Simulation summary

CCl2F3I (Cmce, No. 64), under uniaxial strain of +1.2% in the [001] direction by SOGGA11-X => calculated smallest direct gap 5.286 eV
ordered Rb0.5K0.5Br0.5I0.5 (P4/mmm, No. 123), +0.8% isotropic strain within the (110) plane by PBE0@PBE => calculated smallest direct gap 5.851 eV
Al2GeS (I-42d), at 6 GPa by PBEsol => calculated smallest direct gap 1.332 eV
β-GaS, pressure: 4 GPa by rev-vdW-DF2 => calculated smallest direct gap 1.440 eV [measured: GaS (P63/mmc) at ambient pressure: smallest direct gap 3.05 eV]
Ge3SSe5 (P31m, No. 157) by r²SCAN => calculated smallest direct gap 0.650 eV
WSI4 (P-1, No. 2) by LDA => calculated smallest direct gap 0.549 eV
MgZnAsO4F (C2/c, No. 15) by B3LYP => calculated smallest direct gap 5.023 eV
Zn2Hg4CdBeTe8 (Cm, No. 8) by r²SCAN0 => calculated smallest direct gap 1.546 eV